DFT results

compound	symmetry	system	theory	remark	result	lab value
MnNi2Co	P3m1	-	PET-OMat-S (machine-learned potential)	without LO-TO splitting	top zone-centre optical mode 280 cm^-1	-
GaAlN2	P3m1	-2.4% biaxial strain in the (0001) plane	DFT (LDA)	-	computed direct band gap 2.770 eV	-
TiReGe	P-62m	-	SevenNet-0 (machine-learned potential)	-	lowest optical-branch frequency at the BZ center (negative for an imaginary mode) 62.95 cm^-1	-
ScInN2	R-3m	at 8 GPa	DFT-PBEsol	-	electron effective mass m* 0.70 mₑ	-
potassium hexabromoselenate	Fm-3m	-	PBE0@PBE	-	computed electronic band gap 3.10 eV	-
trigonal tellurium	P3_121	-	DFT (LDA)	without LO-TO splitting	top zone-centre optical mode 124 cm^-1	highest zone-centre phonon 141.2 cm⁻¹ (powder, Raman)
IrCo	R-3m	-	vdW-DF2	not the ground state	computed electronic band gap 0.00 eV	-
ZrSnO4	C2	-	mBJ	doubtful	harmonic mean of the directional hole effective masses 4.445 mₑ	-
Ge2SbAlS5	-	freestanding sheet, -1.6% equibiaxial in-plane strain	DFT-PBEsol	doubtful	EA 4.25 eV	-
B2 ruthenium aluminide	Pm-3m	biaxial ε∥ = +0.75%, (111) plane	AM05	-	average DOS within approximately ±0.2 eV of the Fermi level 0.786 states/eV per atom; mean Fermi speed 5.610 10⁵ m/s; energy difference ΔE with respect to the unstrained lattice 2.172 meV/atom; average of the two in-plane principal stresses (tension taken as positive) 3.354 GPa	-
Cu6In3Al2GaO12	P-31m	-	PET-OMat-S (machine-learned potential)	-	cell volume per atom 12.4 Å3/atom	-
face-centered cubic palladium	-	-	DFT-r2SCAN	-	cell volume per atom 15.0 Å3/atom	volume 14.75 Å³/atom (diffraction)
GeSiO4	C2	C2 chemical order, 38% hetero-pairs	DFT-PBE	-	ΔEf -2.21 eV/atom	-
hexagonal cesium cadmium bromide	-	ε_[0001] = +0.5%, uniaxial	DFT-PBEsol	-	electron effective mass m* 0.31 mₑ	-
RbCoZn3F9	P1	-	PBE+U	-	ΔEf -2.58 eV/atom	-
BaSrZr2O6	Fm-3m	-	DFT-PBEsol	-	ΔEf -3.38 eV/atom	-
MoW2N3	I4/mmm	at 6 GPa	DFT-r2SCAN	-	average DOS within approximately ±0.2 eV of the Fermi level 0.286 states/eV per atom	-
orthorhombic distrontium silicide	Pnma	biaxial ε∥ = -0.75%, (010) plane	PET-MAD-S 1.6 (machine-learned potential)	-	cell volume per atom 33.0 Å3/atom	unstrained Sr2Si (Pnma): volume 33.35 Å³/atom (diffraction)
Ga3AlAs4	Amm2	-	DFT-PBEsol	without LO-TO splitting	top zone-centre optical mode 361 cm^-1	-
GaAlAs2	Cm	biaxial ε∥ = +1.6%, (100) plane	HSE06@PBE	-	computed electronic band gap 1.44 eV	-
Cd2ZnCl6	P-3m1	-	PBE0@PBE	-	computed electronic band gap 5.76 eV	-
Hg2ZnTe3	Imm2	biaxial ε∥ = +1.5%, (010) plane	PET-OMAD-S+D3(BJ) (machine-learned potential)	-	lowest optical-branch frequency at the BZ center (negative for an imaginary mode) 17.18 cm^-1	-
lead scandium tantalate	Pmm2	-	GW (G0W0@PBE)	-	computed electronic band gap 3.39 eV	-
CoNiB2	Amm2	biaxial ε∥ = +1.5%, (001) plane	PET-MAD-S 1.6 (machine-learned potential)	-	cell volume per atom 7.9 Å3/atom	-
BaCaTi2O6	P4/mmm	P4/mmm chemical order, 33% hetero-pairs	PBE0	doubtful: it includes the strain energy of another functional's geometry	energy per atom referenced to the Fm-3m atomic arrangement -18.82 meV/atom	-
InGa2As3	I-4m2	ε_biax = +1.6% in the (001) plane, all other strains zero	RPBE	-	energy difference ΔE with respect to the unstrained lattice 4.723 meV/atom; average of the two in-plane principal stresses (tension taken as positive) 1.692 GPa	-
HgPNI2	Amm2	-	rev-vdW-DF2	-	ΔEf 0.03 eV/atom	-
Sr2HfSnO6	C2/m	-	DFT-PBEsol	-	cell volume per atom 13.4 Å3/atom	-
VMoN2	P-6m2	ε_biax = +2% in the (0001) plane, all other strains zero	DFT-PBEsol	-	lowest optical-branch frequency at the BZ center (negative for an imaginary mode) 142.4 cm^-1	-
β-LaSc3B4O12	R32	ε_[1-100] = -2%, uniaxial	DFT-PBEsol	-	harmonic mean of the directional hole effective masses 1.692 mₑ; energy difference ΔE with respect to the unstrained lattice 1.744 meV/atom; uniaxial normal stress (compression negative) -2.652 GPa	-
Ga3AlP4	Pmm2	-	GFN1-xTB (tight binding)	-	cell volume per atom 22.2 Å3/atom	-
indium monosulfide	-	freestanding sheet, +0.5% equibiaxial in-plane strain	DFT-r2SCAN	-	mean NN distance 2.532 Å; vertical height h between the lowest and highest atoms 3.077 Å; minimum first-shell distance around S 2.532 Å; maximum first-shell S–neighbour separation r_max 2.583 Å	-